DFT results

| formula | space group | case | functional | remark | result | measured |
|---|---|---|---|---|---|---|
| alpha-quartz SiO2 | - | - | r²SCAN | - | heat of formation -3.03 eV atom⁻¹ | formation enthalpy -910.6 kJ/mol, or -3.146 eV/atom (298.15 K, CODATA key value) |
| Ni6MgAlC2 | P4/mmm | +1.5% biaxial strain in the (001) plane | PBE | - | volume 11.2 Å^3/atom | - |
| tetragonal GeSi5 | I-4m2 | - | PBEsol | - | volume 20.4 Å^3/atom | - |
| La3Ti2N3O4 | I-4m2 | - | r²SCAN | - | average electron effective mass 0.49 m_0 | - |
| monoclinic Na2H2PCl | Pm | - | PBE+D3(BJ) | - | ρ 1.949 g cm⁻³; mean NN distance 2.086 Å; cell parameter a 3.653 Å; b 3.513 Å; lattice parameter c 7.607 Å; angle between the a and c axes of the conventional cell 93.23 ° | - |
| orthorhombic Ta2AsP | Imm2 | - | r²SCAN | doubtful: the average over energy may be far from the value at the Fermi level itself, and can even change the other way | DOS within ~0.2 eV of E_F 0.122 states/eV per atom | - |
| BaB2S4 | Cc | +1.2% biaxial strain in the (100) plane | RPBE | - | average electron effective mass 1.21 m_0 | - |
| hexagonal Rh3Co3Al2 | P-6m2 | - | LDA | - | calculated bandgap energy 0.00 eV | - |